First-principles data

Within PBE0@PBE, Al$_5$BN$_6$ in R3 is found to have a theoretical band-gap energy of 6.44 eV.
Within rev-vdW-DF2, HfAl$_2$CaO$_6$ in P4/mmm is found to have a theoretical band-gap energy of 2.26 eV.
AlGaO$_3$ in R3c (at 10 GPa) was studied in GW (G₀W₀@PBE), where its theoretical band-gap energy equals 6.71 eV. When AlGaO3 (alloy, R-3c) is measured, the band gap is 6.45 eV (film, XPS energy-loss onset).
Within PBE+D3(BJ), NbW2MoSe8 in Pmm2 is found to have a theoretical band-gap energy of 0.00 eV.
Within r²SCAN, Zn$_2$Cd$_2$S$_3$Se in P3m1 is found to have a theoretical band-gap energy of 1.79 eV.
Within PBEsol, SnGe2Si3N8 in Pm (-2% uniaxial strain along [100]) is found to have a theoretical band-gap energy of 2.50 eV.
PtCo$_6$Fe in P4/mmm (+0.75% biaxial strain in the (110) plane) was studied in PBE, where its theoretical band-gap energy equals 0.00 eV.
monoclinic Ga$_2$O$_3$ (+2.4% biaxial strain in the (001) plane, other dimensions held) was studied in r²SCAN, where its theoretical band-gap energy equals 2.52 eV. In the lab, unstrained Ga2O3 (C2/m) shows a band gap of 4.9 eV (direct).
SnCs$_2$F$_6$ in P$\bar{3}$m1 was studied in HSE06@PBE, where its theoretical band-gap energy equals 7.59 eV.
Within LDA, a 2D sheet of GeSb$_2$Te$_4$ is found to have a theoretical band-gap energy of 0.68 eV.
Within HSE06@PBE, 3R-WS$_2$ (+2% biaxial strain in the (10-10) plane, other dimensions held) is found to have a theoretical band-gap energy of 1.48 eV. Experiment gives unstrained WS2 (3R, R3m) an optical gap of 2.07 eV.
Within PBEsol, Zr$_3$HfO$_8$ in C222 is found to have a theoretical band-gap energy of 4.04 eV.
Sn$_3$GeO$_4$ in Cm was studied in r2SCAN0, where its theoretical band-gap energy equals 3.11 eV.
Within HSE06, NaNiF$_3$ in Pm$\bar{3}$m (on the lattice of NiHgF3) (remark: doubtful: the step to a band edge, which was taken from another method's bands, may not hold here) is found to have a theoretical band-gap energy of 5.27 eV.
AlGaN$_2$ in P3m1 (-2% biaxial strain in the (0001) plane) was studied in GW (G₀W₀@PBE), where its theoretical band-gap energy equals 4.40 eV.
GaInN$_2$ in Cm was studied in GW (G₀W₀@PBEsol), where its theoretical band-gap energy equals 1.10 eV. In the lab, In0.5Ga0.5N (alloy, wurtzite, P63mc) shows a band gap of 1.75 eV (film, 295 K, optical absorption).